Simulation summary

Ag2CS3 [Cmc21]; r²SCAN; volume per atom: 20 Å³ per atom
Ta2Co4AlAg [Cmmm]; GGA-PBE; volume per atom: 13 Å³ per atom
tetragonal ZrO2; rigid-ion Morse (force field) (remark: doubtful: this method may have relaxed the cell to another structure than the given one); volume per atom: 11 Å³ per atom; vs experiment: volume = 11.13 Å³/atom (diffraction)
spinel MgIn2O4; GGA-PBEsol; volume per atom: 13 Å³ per atom
CsGeCl3 [R3m]; GGA-PBE; volume per atom: 33 Å³ per atom
SnPbSi2Ge4 [I-4]; PET-OMAD-S (machine-learned potential); volume per atom: 25 Å³ per atom
Mg2AgZn [Fm-3m]; GGA-PBE; volume per atom: 18 Å³ per atom
InAlGa2O6 [R3]; MACE-MPA-0+D3(BJ) (machine-learned potential); volume per atom: 10 Å³ per atom
Ge2Sb2Se3S2 [Cm]; MACE-MPA-0 (machine-learned potential); volume per atom: 27 Å³ per atom
Ta2NbSi6 [C222]; GGA-PBE; volume per atom: 15 Å³ per atom
ordered Mo0.5W0.5IrO4 [P-1]; GGA-PBEsol; volume per atom: 11 Å³ per atom
CoAu [P4/mmm]; PET-OMat-S (machine-learned potential); volume per atom: 15 Å³ per atom